| formula | space group | system | theory | remark | result | lab value |
|---|---|---|---|---|---|---|
| RbMgScCl₆ | P3̄1c, trigonal | for T = 300 K | r2SCAN+rVV10 | - | phonon thermal conductivity along the a axis 0.99 W m⁻¹ K⁻¹; b-axis lattice thermal conductivity 0.99 W m⁻¹ K⁻¹; c-axis phonon thermal conductivity k_ph 0.42 W m⁻¹ K⁻¹ | - |
| La6UO12 | R-3 | at 300 K | DFT (r2SCAN) | - | lattice thermal conductivity 4.4 W m⁻¹ K⁻¹; isotopically pure lattice thermal conductivity 4.4 W m⁻¹ K⁻¹; κ_ph with boundary scattering for 100 nm grains 2.9 W m⁻¹ K⁻¹; phonon thermal diffusivity 2.1 mm²/s; volumetric heat capacity at constant volume 2.11 MJ/(m³ K); anharmonic phonon linewidth as a percentage of phonon frequency (weighted by heat capacity) 2.4 | - |
| tribarium tungstate | R3̄, rhombohedral | for T = 300 K | DFT (r2SCAN) | - | lattice thermal conductivity 2.7 W m⁻¹ K⁻¹; isotopically pure lattice thermal conductivity 2.7 W m⁻¹ K⁻¹; κ_ph with boundary scattering for 100 nm grains 1.9 W m⁻¹ K⁻¹; phonon thermal diffusivity 1.5 mm²/s; volumetric heat capacity at constant volume 1.87 MJ/(m³ K); anharmonic phonon linewidth as a percentage of phonon frequency (weighted by heat capacity) 3.1 | - |
| T′-La-438 | - | for T = 600 K | r2SCAN+U | - | phonon thermal conductivity along the a axis 3.2 W m⁻¹ K⁻¹; b-axis lattice thermal conductivity 3.2 W m⁻¹ K⁻¹; c-axis phonon thermal conductivity k_ph 1.7 W m⁻¹ K⁻¹ | - |
| SrGeS₂ | Pm, monoclinic | for T = 300 K | DFT (r2SCAN) | - | phonon thermal conductivity along the a axis 2.3 W m⁻¹ K⁻¹; b-axis lattice thermal conductivity 2.9 W m⁻¹ K⁻¹; c-axis phonon thermal conductivity k_ph 2.5 W m⁻¹ K⁻¹ | - |
| GaAl₇O₁₂ | R3̄, rhombohedral | for T = 600 K | DFT (r2SCAN) | - | phonon thermal conductivity along the a axis 8.8 W m⁻¹ K⁻¹; b-axis lattice thermal conductivity 8.8 W m⁻¹ K⁻¹; c-axis phonon thermal conductivity k_ph 9.5 W m⁻¹ K⁻¹ | - |
| orthorhombic trilithium hexafluoroferrate | - | for T = 300 K | r2SCAN+U | - | phonon thermal conductivity along the a axis 1.6 W m⁻¹ K⁻¹; b-axis lattice thermal conductivity 2.1 W m⁻¹ K⁻¹; c-axis phonon thermal conductivity k_ph 2.3 W m⁻¹ K⁻¹ | - |
| Cr₂UO₆ | P3̄1m, trigonal | for T = 300 K | r2SCAN+U | - | lattice thermal conductivity 25 W m⁻¹ K⁻¹; isotopically pure lattice thermal conductivity 25 W m⁻¹ K⁻¹; κ_ph with boundary scattering for 100 nm grains 13 W m⁻¹ K⁻¹; phonon thermal diffusivity 9.0 mm²/s; volumetric heat capacity at constant volume 2.81 MJ/(m³ K); anharmonic phonon linewidth as a percentage of phonon frequency (weighted by heat capacity) 0.67 | - |
| CsNaTiO₃ | Cmcm, orthorhombic | for T = 300 K | DFT (r2SCAN) | - | phonon thermal conductivity along the a axis 3.9 W m⁻¹ K⁻¹; b-axis lattice thermal conductivity 2.1 W m⁻¹ K⁻¹; c-axis phonon thermal conductivity k_ph 7.5 W m⁻¹ K⁻¹ | - |
| Cr₂VO₅ | I4₁/amd, tetragonal | for T = 600 K | r2SCAN+U | - | phonon thermal conductivity along the a axis 9.1 W m⁻¹ K⁻¹; b-axis lattice thermal conductivity 9.1 W m⁻¹ K⁻¹; c-axis phonon thermal conductivity k_ph 3.4 W m⁻¹ K⁻¹ | - |
| Zn₃Al₂SeS₅ | R3, rhombohedral | for T = 600 K | DFT (r2SCAN) | - | phonon thermal conductivity along the a axis 4.5 W m⁻¹ K⁻¹; b-axis lattice thermal conductivity 4.5 W m⁻¹ K⁻¹; c-axis phonon thermal conductivity k_ph 4.1 W m⁻¹ K⁻¹ | - |
| La₂O₂(O₂) | C2/m, monoclinic | for T = 300 K | DFT (r2SCAN) | - | lattice thermal conductivity 8.9 W m⁻¹ K⁻¹; isotopically pure lattice thermal conductivity 8.9 W m⁻¹ K⁻¹; κ_ph with boundary scattering for 100 nm grains 5.8 W m⁻¹ K⁻¹; phonon thermal diffusivity 4.0 mm²/s; volumetric heat capacity at constant volume 2.24 MJ/(m³ K); anharmonic phonon linewidth as a percentage of phonon frequency (weighted by heat capacity) 2.0 | - |
| A7 elemental antimony | - | for T = 300 K | r2SCAN+rVV10 | - | lattice thermal conductivity 6.1 W m⁻¹ K⁻¹; isotopically pure lattice thermal conductivity 6.1 W m⁻¹ K⁻¹; κ_ph with boundary scattering for 100 nm grains 4.5 W m⁻¹ K⁻¹; phonon thermal diffusivity 4.6 mm²/s; volumetric heat capacity at constant volume 1.32 MJ/(m³ K); anharmonic phonon linewidth as a percentage of phonon frequency (weighted by heat capacity) 1.1 | thermal conductivity 24.3 W/(m K) (300 K) |
| Ti₃B₄ | Immm, orthorhombic | for T = 600 K | DFT (r2SCAN) | metallic, and in good metals electrons carry most of the heat; by r2SCAN, their part is 56 W/(m K) at 300 K; the lattice part leaves out scattering by electrons, so may be too high | phonon thermal conductivity along the a axis 44 W m⁻¹ K⁻¹; b-axis lattice thermal conductivity 39 W m⁻¹ K⁻¹; c-axis phonon thermal conductivity k_ph 30 W m⁻¹ K⁻¹ | - |
| KNaReH₉ | Pnma, orthorhombic | for T = 300 K | DFT (r2SCAN) | - | phonon thermal conductivity along the a axis 2.2 W m⁻¹ K⁻¹; b-axis lattice thermal conductivity 2.2 W m⁻¹ K⁻¹; c-axis phonon thermal conductivity k_ph 2.0 W m⁻¹ K⁻¹ | - |
| Lu₂CCl₂ | R3̄m, rhombohedral | for T = 300 K | r2SCAN+rVV10 | - | lattice thermal conductivity 9.5 W m⁻¹ K⁻¹; isotopically pure lattice thermal conductivity 9.7 W m⁻¹ K⁻¹; κ_ph with boundary scattering for 100 nm grains 6.0 W m⁻¹ K⁻¹; phonon thermal diffusivity 5.2 mm²/s; volumetric heat capacity at constant volume 1.84 MJ/(m³ K); anharmonic phonon linewidth as a percentage of phonon frequency (weighted by heat capacity) 1.3 | - |
| chalcopyrite-ordered Ga₂SbAs | - | for T = 600 K | r2SCAN+rVV10 | - | lattice thermal conductivity 9.8 W m⁻¹ K⁻¹; isotopically pure lattice thermal conductivity 9.8 W m⁻¹ K⁻¹; κ_ph with boundary scattering for 100 nm grains 5.1 W m⁻¹ K⁻¹; phonon thermal diffusivity 6.1 mm²/s; volumetric heat capacity at constant volume 1.61 MJ/(m³ K); anharmonic phonon linewidth as a percentage of phonon frequency (weighted by heat capacity) 1.2 | - |
| mackinawite (FeS) | P4/nmm | at 300 K | r2SCAN+rVV10 | - | lattice thermal conductivity 10 W m⁻¹ K⁻¹; isotopically pure lattice thermal conductivity 11 W m⁻¹ K⁻¹; κ_ph with boundary scattering for 100 nm grains 6.7 W m⁻¹ K⁻¹; phonon thermal diffusivity 5.2 mm²/s; volumetric heat capacity at constant volume 2.01 MJ/(m³ K); anharmonic phonon linewidth as a percentage of phonon frequency (weighted by heat capacity) 1.1 | FeS (phase not stated): thermal conductivity 1.05 W/(m K) |
| SrCaO₂ | R3̄m, rhombohedral | for T = 300 K | DFT (r2SCAN) | - | lattice thermal conductivity 8.5 W m⁻¹ K⁻¹; isotopically pure lattice thermal conductivity 8.6 W m⁻¹ K⁻¹; κ_ph with boundary scattering for 100 nm grains 5.8 W m⁻¹ K⁻¹; phonon thermal diffusivity 3.7 mm²/s; volumetric heat capacity at constant volume 2.34 MJ/(m³ K); anharmonic phonon linewidth as a percentage of phonon frequency (weighted by heat capacity) 2.4 | - |
| 1T-SnSe2 | P-3m1 | at 300 K | r2SCAN+rVV10 | - | phonon thermal conductivity along the a axis 9.7 W m⁻¹ K⁻¹; b-axis lattice thermal conductivity 9.7 W m⁻¹ K⁻¹; c-axis phonon thermal conductivity k_ph 1.5 W m⁻¹ K⁻¹ | thermal conductivity 6.9 W/(m K) (single crystal, in the basal plane, 300 K, laser flash), thermal conductivity 0.9 W/(m K) (single crystal, along c, 300 K, laser flash) |
| In₇RhGeO₈ | F4̄3m, cubic | for T = 300 K | DFT (r2SCAN) | - | lattice thermal conductivity 5.7 W m⁻¹ K⁻¹; isotopically pure lattice thermal conductivity 5.7 W m⁻¹ K⁻¹; κ_ph with boundary scattering for 100 nm grains 3.0 W m⁻¹ K⁻¹; phonon thermal diffusivity 2.5 mm²/s; volumetric heat capacity at constant volume 2.26 MJ/(m³ K); anharmonic phonon linewidth as a percentage of phonon frequency (weighted by heat capacity) 3.5 | - |
| Be2Si2As3P | C2 | at 300 K | DFT (r2SCAN) | - | phonon thermal conductivity along the a axis 93 W m⁻¹ K⁻¹; b-axis lattice thermal conductivity 91 W m⁻¹ K⁻¹; c-axis phonon thermal conductivity k_ph 89 W m⁻¹ K⁻¹ | - |
| Cs₂Au₂TiTe₄ | C222, orthorhombic | for T = 300 K | r2SCAN+rVV10 | - | phonon thermal conductivity along the a axis 0.50 W m⁻¹ K⁻¹; b-axis lattice thermal conductivity 0.40 W m⁻¹ K⁻¹; c-axis phonon thermal conductivity k_ph 0.48 W m⁻¹ K⁻¹ | - |
| Ba₃Co₂RuO₉ | Cm, monoclinic | for T = 300 K | r2SCAN+U | - | phonon thermal conductivity along the a axis 4.1 W m⁻¹ K⁻¹; b-axis lattice thermal conductivity 4.1 W m⁻¹ K⁻¹; c-axis phonon thermal conductivity k_ph 4.1 W m⁻¹ K⁻¹ | - |
| Ca₂LaAgF₈ | I4/mmm, tetragonal | for T = 300 K | DFT (r2SCAN) | - | lattice thermal conductivity 2.8 W m⁻¹ K⁻¹; isotopically pure lattice thermal conductivity 2.9 W m⁻¹ K⁻¹; κ_ph with boundary scattering for 100 nm grains 2.2 W m⁻¹ K⁻¹; phonon thermal diffusivity 1.1 mm²/s; volumetric heat capacity at constant volume 2.54 MJ/(m³ K); anharmonic phonon linewidth as a percentage of phonon frequency (weighted by heat capacity) 5.0 | - |
| dihafnium sulfide | P6₃/mmc, hexagonal | for T = 600 K | DFT (r2SCAN) | metallic, and in good metals electrons carry most of the heat; by r2SCAN, their part is 17 W/(m K) at 300 K; the lattice part leaves out scattering by electrons, so may be too high | phonon thermal conductivity along the a axis 20 W m⁻¹ K⁻¹; b-axis lattice thermal conductivity 20 W m⁻¹ K⁻¹; c-axis phonon thermal conductivity k_ph 14 W m⁻¹ K⁻¹ | - |
| BiRhSe | P2₁3, cubic | for T = 600 K | DFT (r2SCAN) | - | lattice thermal conductivity 5.0 W m⁻¹ K⁻¹; isotopically pure lattice thermal conductivity 5.1 W m⁻¹ K⁻¹; κ_ph with boundary scattering for 100 nm grains 3.2 W m⁻¹ K⁻¹; phonon thermal diffusivity 2.6 mm²/s; volumetric heat capacity at constant volume 1.93 MJ/(m³ K); anharmonic phonon linewidth as a percentage of phonon frequency (weighted by heat capacity) 0.87 | - |
| ScGaS₃ | Pnma, orthorhombic | for T = 600 K | DFT (r2SCAN) | - | phonon thermal conductivity along the a axis 2.5 W m⁻¹ K⁻¹; b-axis lattice thermal conductivity 7.8 W m⁻¹ K⁻¹; c-axis phonon thermal conductivity k_ph 3.0 W m⁻¹ K⁻¹ | - |
| Ba2SnO2Se2 | I4/mmm | at 300 K | DFT (r2SCAN) | - | lattice thermal conductivity 4.1 W m⁻¹ K⁻¹; isotopically pure lattice thermal conductivity 4.1 W m⁻¹ K⁻¹; κ_ph with boundary scattering for 100 nm grains 2.7 W m⁻¹ K⁻¹; phonon thermal diffusivity 2.4 mm²/s; volumetric heat capacity at constant volume 1.72 MJ/(m³ K); anharmonic phonon linewidth as a percentage of phonon frequency (weighted by heat capacity) 5.1 | - |
| strontium zincate | P3₁21, trigonal | for T = 300 K | DFT (r2SCAN) | - | lattice thermal conductivity 1.8 W m⁻¹ K⁻¹; isotopically pure lattice thermal conductivity 1.8 W m⁻¹ K⁻¹; κ_ph with boundary scattering for 100 nm grains 1.7 W m⁻¹ K⁻¹; phonon thermal diffusivity 0.80 mm²/s; volumetric heat capacity at constant volume 2.31 MJ/(m³ K); anharmonic phonon linewidth as a percentage of phonon frequency (weighted by heat capacity) 4.5 | - |
| NaYMgWO₆ | P2₁, monoclinic | for T = 300 K | DFT (r2SCAN) | - | lattice thermal conductivity 4.5 W m⁻¹ K⁻¹; isotopically pure lattice thermal conductivity 4.6 W m⁻¹ K⁻¹; κ_ph with boundary scattering for 100 nm grains 3.0 W m⁻¹ K⁻¹; phonon thermal diffusivity 1.6 mm²/s; volumetric heat capacity at constant volume 2.78 MJ/(m³ K); anharmonic phonon linewidth as a percentage of phonon frequency (weighted by heat capacity) 2.3 | - |
| BaMg2S3 | Immm | at 600 K | DFT (r2SCAN) | - | lattice thermal conductivity 1.8 W m⁻¹ K⁻¹; isotopically pure lattice thermal conductivity 1.8 W m⁻¹ K⁻¹; κ_ph with boundary scattering for 100 nm grains 1.4 W m⁻¹ K⁻¹; phonon thermal diffusivity 1.0 mm²/s; volumetric heat capacity at constant volume 1.75 MJ/(m³ K); anharmonic phonon linewidth as a percentage of phonon frequency (weighted by heat capacity) 6.5 | - |